Computed values

Task: estimate the HSE06 result for Ru on Al's site in rhombohedral LaAlO3 (space group R-3c).
Answer: d_min(Ru–O), q = +2 1.91 angstrom, Ru displacement from the ideal lattice site, charge state +2 0.00 angstrom, d_min(Ru–O), q = +1 1.92 angstrom, Ru displacement from the ideal lattice site, charge state +1 0.00 angstrom, d_min(Ru–O), q = 0 1.99 angstrom and Ru displacement from the ideal lattice site, charge state 0 0.00 angstrom

Task: estimate the r²SCAN result for an In atom (neighbours O at 2.13, 2.13, 2.16, 2.22, 2.23 and 2.28 Å; nearest metal Zn at 3.03 Å; 5.09 Å from the defect) at an O vacancy (charge +1; the missing O was bonded to 4 In; nearest metals In at 1.9 Å, In at 2.1 Å, In at 2.3 Å, In at 2.8 Å and Zn at 3.8 Å) in a-InGaZnO (In:Ga:Zn = 3:1:1) (remark: a learned potential made the glass; the structure isn't a minimum in HSE06; this form is never the stable one in HSE06).
Answer: l = 0 component of the spin population in the atom's PAW augmentation sphere 0.002 electrons, spin-up minus spin-down p occupancy of the atom's PAW sphere 0.002 electrons and d-orbital spin population in the atom's PAW sphere 0.001 electrons

Q: What does HSE06 on r2SCAN geometries give for an O atom (bonded to 1 In, 1 Ga and 1 Zn; 2.82 Å from the defect) at an O vacancy (charge +2; the missing O was bonded to 2 Ga and 1 Zn; nearest metals Zn at 1.8 Å, Ga at 2.2 Å, Ga at 2.3 Å, Zn at 2.9 Å and Zn at 3.4 Å) in amorphous InGaZnO4 (remark: such values missed their lab check; a learned potential made the glass)?
A: The ¹⁷O NMR quadrupolar coupling parameter C_Q is 4.42 MHz.

Q: What does r²SCAN give for R3m InGaZnO₄ with 11.1% of the Zn atoms replaced by Sb (1.4×10²¹ cm⁻³) (crystal with Ga and Zn in separate layers, periodic array of neutral dopants, at the undoped r2SCAN lattice) (remark: not checked against measurements)?
A: The average linear lattice expansion if the cell were free to relax is 0.624 %, the stress-free strain along c is 1.057 %, the linear strain transverse to c on releasing the cell constraint is 0.408 %, the Δa/a per unit doping concentration is 4.58 Å³ and the computed bandgap shift caused solely by the dopants' lattice strain is -0.083 eV.

Task: estimate the r2SCAN ΔSCF on HSE06 geometries result for a Zn atom (bonded to 4 O at 1.90 to 2.04 Å; 2.5 Å from the defect's centre; 2.0 Å into the amorphous InGaZn4O7 from the interface) at an O vacancy with added 2 H (charge +2; 0.1 Å into the amorphous InGaZn4O7 from the interface) in a stack of a-HfO₂/a-InGaZn₄O₇ stack (remark: atoms' shifts narrowly missed their lab check; one small model of the interface; includes a wider rearrangement of the stack).
Answer: Zn 2p XPS peak shift toward higher binding energy from the average position inside the amorphous InGaZn₄O₇ before the defect is introduced 0.05 eV

Q: What does transition-state theory on optB88-vdW//r2SCAN+rVV10 (no better than guessing on published processes) give for the initial uptake of trichloro(cyclopentadienyl)hafnium with no inhibitor on MoO₃ (amorphous, OH: 4.1 nm⁻², Mo native oxide model) vs SiO₂ (amorphous, OH: 4.1 nm⁻²) (precursor at 10 Pa) (remark: r2SCAN+rVV10 missed its lab check on sticking probabilities; first steps on ideal surfaces, not a film's selectivity; one patch of a glass that a learned potential made; the slab has a lower form; this approach missed its lab check on selectivity; uptake on SiO2 may be too low)?
A: The log10(rate on oxidised Mo / rate on SiO₂) at 150 °C is -1.1, the log10(rate on oxidised Mo / rate on SiO₂) at 250 °C is -0.6 and the log10(rate on oxidised Mo / rate on SiO₂) at 350 °C is 0.0.

Task: estimate the ωB97M-V//ωB97X-D3(BJ) result for gas-phase fragmentation of the In(SiH₃)₃⁻ anion to In(SiH₃)₂⁻ and neutral SiH₃ (remark: not checked against measurements).
Answer: ΔE_diss(0 K) 2.09 eV

Q: What does PBEsol on r2SCAN geometries give for zinc on a ruthenium site at a coherent twin boundary (CTB) on (111) in ruthenium metal (space group Fm-3m, #225) (remark: not checked against measurements; the reference site may not be converged)?
A: The E_seg at the site nearest the fault plane, negative for binding is 0.122 eV and the ΔE_seg (most favorable site near the fault, negative = segregation favored) is -0.086 eV.

Q: What does ωB97M-V//ωB97X-D3(BJ) give for the gas-phase dissociation CuCp(OH2)⁺ (rearranged) → CuCp⁺ + H2O (remark: not checked against measurements)?
A: The ΔE_diss(0 K) is 1.52 eV.

Q: What does DD-r2SCAN give for C on O's site in hexagonal La2O3 (space group P-3m1) (in its lowest form at each charge) (remark: the supercell may bias an open shell's anisotropy; not checked against measurements)?
A: The minimum eigenvalue of the elastic dipole tensor P(q = -1), electron chemical potential at the VBM (positive for a defect that expands the host) is 6.8 eV, the intermediate principal value of the force dipole tensor (elastic dipole, positive for dilation of the crystal) in the -1 charge state, EF at the valence band top is 7.0 eV and the highest principal component of the elastic dipole tensor, P_max (charge state -1, Fermi level at the valence band maximum, positive for expansion of the host) is 7.0 eV.

Task: estimate the r2SCAN+rVV10 on rev-vdW-DF2 geometries result for an ordered monolayer of the amine C4H11N (R-NH2 → RNH2*, R = butyl) on bare Mo(110) surface (remark: not checked against measurements; a small difference, which magnifies errors).
Answer: reaction energy ΔEr per molecule inserted into the monolayer (from 3.58 to 4.09 molecules/nm², negative if downhill) -0.6 eV and reaction energy ΔEr per molecule inserted into the monolayer (from 4.09 to 4.77 molecules/nm², negative if downhill) -1.3 eV

Task: estimate the transition-state theory on HSE06-D3(BJ)//r2SCAN+rVV10 result for the reaction Ru(EtCp)* + H2 → RuH(EtCp)* + H* (with that H on an atom that held the fragment) on amorphous SiO2 with 4.1 OH per nm², carrying the product of O-H* + Ru(EtCp)(dmpd) → O-Ru(EtCp)* + Hdmpd (1.45 nm² cell, gas at 10 Pa) (remark: not checked against measurements; one patch of a glass that a learned potential made; the precursor's own reaction is doubtful; the product can fall back, so it assumes a further step that takes 1 s; the product is barely a minimum; the reference surface isn't in its lowest form; the reference surface relaxed to a lower form; the slab has a lower form).
Answer: log₁₀ of the net reaction rate per surface site (s⁻¹) at 150 °C, side reactions ignored -16.2, log₁₀ of the net reaction rate per surface site (s⁻¹) at 250 °C, side reactions ignored -15.2, log₁₀ of the net reaction rate per surface site (s⁻¹) at 350 °C, side reactions ignored -14.4 and log₁₀ of the net reaction rate per surface site (s⁻¹) at 450 °C, side reactions ignored -13.9

Q: What does ωB97M-V without VV10//ωB97X-D3(BJ) give for gaseous P(OH) (name: hydroxophosphorus) (remark: not checked against measurements)?
A: The isotropic static electronic polarizability is 4.83 Å³.

Task: estimate the optB88-vdW//rev-vdW-DF2 result for the elementary step MoOBr₄* → MoOBr₃* + Br* on β-Mo₂N(001) (Mo/N termination) (remark: this method puts whole depositions too far uphill).
Answer: energy of reaction with all species adsorbed separately -1.12 eV

Task: estimate the B2GP-PLYP-D3(BJ)//ωB97X-D3(BJ) result for the gas-phase dissociative ionization e⁻ + BMe(NH2) → B(NH2)⁺ + CH3 + 2 e⁻ (remark: not checked against measurements).
Answer: reaction threshold energy from thermochemistry at 0 K 11.81 eV

Q: What does r²SCAN give for YNi₂P₂ (space group I4/mmm, #139)?
A: The unit-cell edge length a is 3.863 angstrom and the c-axis length is 9.333 angstrom.
Experiment gives it a = 3.859, c = 9.332 Å (powder).

Task: estimate the r²SCAN result for a zinc dopant on a gallium site in gallium antimonide (charge -1).
Answer: off-centre shift of zinc relative to the lattice site 0.01 angstrom

Task: estimate the r²SCAN result for an In atom (bonded to 6 O; 3.52 Å from the defect) at an O vacancy holding two H (charge +2; as one H on metal and a hydroxyl; the missing O was bonded to 1 In and 2 Ga; nearest metals Ga at 1.6 Å, In at 2.1 Å, Ga at 2.7 Å, Ga at 3.0 Å and In at 3.2 Å) in amorphous In-Ga oxide (In:Ga = 1:1) (remark: not checked against measurements; a learned potential made the glass; without the cell's charged background, about 0.2 eV higher per unit of positive charge; with the core hole its sign may differ).
Answer: initial-state In 1s core-level binding energy shift relative to the In average in the defect-free film -0.20 eV and initial-state contribution to the In 1s binding energy shift, referenced to the same atom with no defect present 0.04 eV

Q: What does transition-state theory on HSE06-D3(BJ)//r2SCAN+rVV10 with a ωB97M-V cluster correction give for the etch step (*Si)3SiF + HCl(g) → (*Si)2SiClF + *SiH (HCl breaking the Si-Si back bond) on Si(111), with one F on each top Si atom (1.15 nm² cell) (remark: r2SCAN+rVV10 missed its lab check on barriers)?
A: The decadic logarithm of the barrier-crossing frequency per vacant site in s⁻¹ from the gas at 1 Torr and 25 °C is -30.1, the decadic logarithm of the barrier-crossing frequency per vacant site in s⁻¹ from the gas at 1 Torr and 250 °C is -15.9, the decadic logarithm of the barrier-crossing frequency per vacant site in s⁻¹ from the gas at 1 Torr and 600 °C is -8.1 and the log10 of the rate constant in s⁻¹ for passage from the adsorbed state through the TS at 25 °C is -23.0.

Q: What does transition-state theory on optB88-vdW//r2SCAN+rVV10 give for Mo(CO)6 adsorbed on a full inhibitor layer of isopropanol (bound by iPrOH → C3H7O* + ½ H2; 4.0 per nm²) on clean W(110) surface (1.48 nm² cell, gas at 10 Pa) (remark: not checked against measurements; it binds more strongly between the inhibitors; with estimated vibrations)?
A: The log₁₀ of the equilibrium fractional surface coverage of the undissociated molecule at 250 °C, reactions excluded is -7.7.

Task: estimate the r2SCAN+rVV10 result for the band of the O-H stretch of hydrogen-bonded OH bonded to two Al (the lower in wavenumber of 2 such; one mode per cell) at the reacting site after the step O-H* + MoCl5 → O-MoCl4* + HCl on OH-terminated α-Al₂O₃(0001) with 15.3 bridging OH nm⁻² (1.4 nm² cell) (remark: such values missed their lab check in r2SCAN+rVV10; the product may have lower forms; rough for a hydrogen-bonded group).
Answer: band position with Morse anharmonic correction 3364 cm-1

Task: estimate the HISS + transition-state theory with a kT/h prefactor result for O vacancy in the vicinity of the a-Al₂O₃/a-HfO₂ interface (0.1 Å into the amorphous Al2O3 from interface 1, total charge 0, reaction: the O vacancy + H2 → 2 H on its cations) (remark: one path at one site in one model; more than one step, with one saddle converged; a lower spin state wasn't relaxed; not checked against measurements).
Answer: decadic logarithm of the forward rate constant in 1/s, corrected for zero-point energy, at 125 °C -0.5, decadic logarithm of the forward rate constant in 1/s, corrected for zero-point energy, at 400 °C 5.2, log10 k_−1 (k_−1 in s⁻¹, reverse step, ZPE-corrected) at 125 °C -17.7 and log10 k_−1 (k_−1 in s⁻¹, reverse step, ZPE-corrected) at 400 °C -5.0

Q: What does r²SCAN give for a free-standing [100] nanowire (d = 0.8 nm) of copper dialuminide (space group I4/mcm, #140) (21 atoms per repeat, as Al14Cu7) (remark: this method missed its lab check on elements' work functions)?
A: The electron work function is 4.21 eV.

Q: What does harmonic transition-state theory on rev-vdW-DF2 give for the reaction Ti(N(CH3)2)(NH2)* → Ti(N(CH3)2)* + NH2* on N/Ti-terminated TiN(100) (remark: this method missed its lab check on barriers; the saddle has no imaginary mode on a rigid slab)?
A: The log10 of the rate constant of the forward reaction in s⁻¹ at 200 °C is -9.5, the log10 of the rate constant of the forward reaction in s⁻¹ at 300 °C is -5.6, the log10 of the rate constant of the forward reaction in s⁻¹ at 400 °C is -2.9 and the log10(k_rev/s⁻¹) at 300 °C, per site at unit coverages is 10.5.

Task: estimate the LDA result for a (111) superlattice composed of the perovskites SrTiO₃ and SrZrO₃ (3 and 1 cation planes in turn, stress-free, space group P-1, pseudocubic axes a ≤ b ≤ c) (remark: the same calculation in PBEsol on the r2SCAN+rVV10 structure missed its lab check).
Answer: ε∞ along a 5.82, high-frequency relative permittivity ε∞ in the b direction 5.78 and high-frequency dielectric constant along c 5.84

Q: What does rev-vdW-DF2 give for an ordered monolayer of the thiol C8H18S (R-SH → RS* + ½ H2, R = octyl) on bare Au(111) (3.92 molecules per nm², 2 per cell) (remark: without the metal adatoms that real thiolates bind; without the herringbone reconstruction)?
A: The no. of gauche bonds in tails is 0 per cell, the mean molecule–substrate bond count is 2 per molecule and the mean bond length between adsorbate S and surface Au is 2.48 angstrom.

Task: estimate the r2SCAN ΔSCF result for an O atom (neighbours Ga at 1.84 Å (which has 4 O), Zn at 1.95 Å (4 O), Ga at 1.96 Å (5 O); 2.96 Å from the defect) at an O vacancy (charge 0; the missing O was bonded to 1 In, 1 Ga and 2 Zn; nearest metals In at 1.4 Å, Zn at 1.8 Å, Zn at 2.6 Å, Ga at 3.0 Å and Ga at 3.6 Å) in a-InGaZnO (In:Ga:Zn = 3:1:2) (remark: not checked against measurements; a learned potential made the glass).
Answer: O 1s chemical shift in binding energy, referenced to the average of all O sites in the defect-free film 0.25 eV

Q: What does scalar-relativistic LDA give for the K–Zn pair (neutral atoms, isolated) (lowest electronic state found, head-on collision, by centre-of-mass energy) (remark: not checked against measurements)?
A: The r_min(E = 1000 eV) is 0.512 angstrom and the r_min(E = 3000 eV) is 0.3421 angstrom.

Q: What does LDA give for (La, Ga) co-substituted perovskite CaTiO₃ (4 La on Ca sites and 4 Ga on Ti sites per 8 formula units) (one quasi-random cell, stress-free, space group P1, pseudocubic axes a ≤ b ≤ c, single domain at 0 K and fixed strain) (remark: the same calculation in r2SCAN+rVV10 missed its lab check; the perovskite cell's tilts and polarity may come from its cation order; r2SCAN+rVV10 overestimates undoped CaTiO3's permittivity)?
A: The lowest eigenvalue of ε(0) is 38.5, the principal static dielectric constant ε2 (ε1 ≤ ε2 ≤ ε3) is 52.7 and the largest principal static dielectric constant is 65.3.

Q: What does r2SCAN+rVV10 give for the reaction Si-C + H2 → Si-H + H-C of one molecule with one Si-C bond in amorphous SiC:H dielectric whose H atomic fraction is 42% (represented by Si₄₀C₄₄H₆₀) (at one 1.94 Å bond picked for a low transition state, with the attacked Si bonded to 3 C and 1 Si, and the leaving C to 1 H and 3 Si at angles of 105°, 111° and 112° to the bond) (remark: the glass is a bond-switching model; other bonds change too)?
A: The zero-point vibrational energy (ZPVE) correction to the saddle-point energy relative to the free molecule and the gas-free glass is 0.12 eV.

Q: What does r2SCAN-D4//ωB97X-D3(BJ) give for Cl atom elimination from SiHCl₂ upon gas-phase electron capture to leave the SiHCl⁻ anion (remark: not checked against measurements)?
A: The reaction threshold energy from thermochemistry at 0 K is 2.31 eV.

Task: estimate the HSE06 result for a missing O atom near the interface of Al₂O₃ with 4H-SiC(0001) (4.3 Å into the amorphous Al2O3 from interface 2, the C face, (000-1), of 4H-SiC against Al2O3, at a site bonded to 3 Al, Fermi level at the VBM of 4H-SiC, against O2 molecules) (remark: one site in one model; not checked against measurements).
Answer: E^f (q = +1) 3.97 eV and E^f (q = 0) 5.44 eV